How well do first-principles methods describe Ce2RhIn8 (P4/mmm)?

Volume
- calculated, DFT-PBE: 24.85 Å³/atom
- calculated, DFT-r2SCAN: 24.5 Å³/atom
- lab: 24.25 Å³/atom (298 K, diffraction)

Band gap
- calculated, DFT-PBE: 0.00 eV
- calculated, DFT-r2SCAN: 0.00 eV
- lab: 0 eV (a metal, no gap)

Bulk modulus
- calculated, DFT-r2SCAN: 66 GPa
- calculated, DFT-PBE: 61 GPa
- lab: 71.4 GPa (tetragonal Ho2CoGa8 type, powder, 295 K, high-pressure x-ray diffraction)